Compound; Symmetry; Method; Formation energy from the elements [eV/atom]; measured
N1 Zn3 Zr3; Fd3̄m; r2SCAN; -0.85; -
chromium disilicide; I4/mmm; r2SCAN; -0.27; CrSi2 (P6222): formation enthalpy = -23 kcal/mol (298 K)
wolframite InTaO4; P2/c; r2SCAN; -2.63; -
Nb4 O5; P4₂/nmc; r2SCAN; -2.41; -
Al1 Co1 Mn1; I4mm; r2SCAN; -0.36; -
Sc3SbTe2; Immm; r2SCAN+rVV10; -1.27; -
Al1 Ga3 N4; Pm; r2SCAN+rVV10; -0.95; -
calcium pyroniobate; Fd3̄m; r2SCAN; -3.16; Ca2Nb2O7 (P21): formation enthalpy = -3346 kJ/mol (298.15 K)
Al2BiSb; I-42d; r2SCAN+rVV10; -0.10; -
Al1 Fe3 Mn4; Immm; r2SCAN; -0.06; -
L12 MgAl₃; -; r2SCAN; 0.01; -
La2 O1; Fd3̄m; r2SCAN; -1.90; -
quaternary Heusler MnCoNiSn; F4̄3m; r2SCAN; -0.21; -
Ge1 Mg1 Sr1; P4/nmm; r2SCAN; -0.64; -
Ga8 La3; Immm; r2SCAN; -0.73; -
gallium antimonate; I4₁md; r2SCAN; -1.80; -
O3 Sr1 Zn2; Immm; r2SCAN; -2.06; -
C1 N3 Sc8; R3̄m; r2SCAN; -1.22; -
C3 Ga2 Hf5; R3̄m; r2SCAN; -0.91; -
C3 Mn1 Y3; Cmcm; r2SCAN; -0.41; -
CdZn4S5; P3m1; r2SCAN; -0.93; -
Ba1 Cd1 O2; P3₁21; r2SCAN; -1.99; -
perovskite gadolinium orthogallate; -; r2SCAN; -2.94; -
ZrNiAl; P-62m; r2SCAN; -0.68; -
As2 Ca1 P1; P1̄; r2SCAN; -0.68; -
C7 Nb10; C2/m; r2SCAN; -0.62; -
CaSc2O4; Pnma; r2SCAN; -3.69; -
N2 Sc3 Zn1; P6₃/mmc; r2SCAN; -1.49; -
Sb1 Ti2 Zr1; P4₂/mmc; r2SCAN; -0.41; -
Cr2Mn3Ga; P-3m1; r2SCAN; -0.09; -
hcp yttrium; P6₃/mmc; r2SCAN; 0.00; -
Cu1 Ni9 Ta2; P4/mmm; r2SCAN; -0.21; -